{"formula": "monoclinic SrMo2O7", "sg": "P21/c", "xc": "r2SCAN meta-GGA", "computed min. direct gap [eV]": 4.30}
{"formula": "orthorhombic Cs3As9P2", "sg": "Pbcn", "xc": "r2SCAN+rVV10", "computed min. direct gap [eV]": 1.58}
{"formula": "hexagonal ScTa3O6", "sg": "P63/mcm", "xc": "r2SCAN meta-GGA", "computed min. direct gap [eV]": 1.19}
{"formula": "orthorhombic MgAl2SiAs4", "sg": "Pmc21", "xc": "r2SCAN meta-GGA", "computed min. direct gap [eV]": 1.87}
{"formula": "orthorhombic Ga3GeSbAs2", "sg": "Pmn21", "xc": "HSE06 hybrid DFT", "computed min. direct gap [eV]": 0.51}
{"formula": "rhombohedral RbHg3Cd3GeAs3S12", "sg": "R3", "xc": "HSE06 hybrid DFT", "computed min. direct gap [eV]": 2.77}
{"formula": "rhombohedral Li2BiSbSe4", "sg": "R-3m", "xc": "HSE06 hybrid DFT", "computed min. direct gap [eV]": 1.25}
{"formula": "wurtzite BAs", "sg": "P63mc", "xc": "HSE06 hybrid DFT", "computed min. direct gap [eV]": 3.02, "experimental value": "BAs (zinc blende, F-43m): smallest direct gap = 4.12 eV (300 K, spectroscopic ellipsometry)"}
{"formula": "gamma-Y2Si2O7", "sg": "P21/c", "xc": "HSE06 hybrid DFT", "computed min. direct gap [eV]": 6.80}
{"formula": "trigonal Tm5H4F11", "sg": "P-3m1", "xc": "HSE06 hybrid DFT", "remark": "4f levels left out", "computed min. direct gap [eV]": 5.69, "bandgap calculated with spin–orbit coupling (SOC) [eV]": 5.58}
{"formula": "Al2VS4", "sg": "R-3m", "xc": "HSE06 hybrid DFT", "computed min. direct gap [eV]": 1.90}
{"formula": "triclinic MnVO4", "sg": "P-1", "xc": "r2SCAN+U", "computed min. direct gap [eV]": 1.35}
{"formula": "HgZn3S4", "sg": "P-43m", "xc": "HSE06 hybrid DFT", "computed min. direct gap [eV]": 2.43, "bandgap calculated with spin–orbit coupling (SOC) [eV]": 2.41}
{"formula": "LiSr2Ac3Al2Ta2O15", "sg": "R-3c", "xc": "HSE06 hybrid DFT", "computed min. direct gap [eV]": 5.36}
{"formula": "rhombohedral Rb4Hf4Ge3O16", "sg": "R3m", "xc": "r2SCANh", "computed min. direct gap [eV]": 4.35, "crystal density [g/cm³]": 4.60, "decomposition energy (negative if stable) [meV/atom]": 56}
{"formula": "monoclinic Cs2SnTe4", "sg": "C2", "xc": "r2SCAN+rVV10", "computed min. direct gap [eV]": 1.54}
{"formula": "rhombohedral Ge2SiAs", "sg": "R-3m", "xc": "HSE06 hybrid DFT", "computed min. direct gap [eV]": 0.47}
{"formula": "GeSiAs2", "sg": "P2/m", "xc": "r2SCAN meta-GGA", "computed min. direct gap [eV]": 1.64}
{"formula": "orthorhombic CuAsS2", "sg": "Pnma", "xc": "HSE06 hybrid DFT", "computed min. direct gap [eV]": 1.10}
{"formula": "orthorhombic BiScS3", "sg": "Pnma", "xc": "HSE06 hybrid DFT", "computed min. direct gap [eV]": 2.29}
{"formula": "rhombohedral NH4CuSO3", "sg": "R-3", "xc": "r2SCAN+U", "computed min. direct gap [eV]": 4.44}
{"formula": "Ta2MoO6", "sg": "P42/mnm", "xc": "HSE06 hybrid DFT", "computed min. direct gap [eV]": 1.36}
{"formula": "orthorhombic CaNbO2N", "sg": "Pmc21", "xc": "HSE06 hybrid DFT", "computed min. direct gap [eV]": 2.79}
{"formula": "orthorhombic Ga3Te2Se", "sg": "Cmcm", "xc": "HSE06 hybrid DFT", "computed min. direct gap [eV]": 1.64, "experimental value": "Ga3Te2Se (alloy, C2/m): band gap = 1.78 eV (nanostructure, room-temperature photoluminescence)"}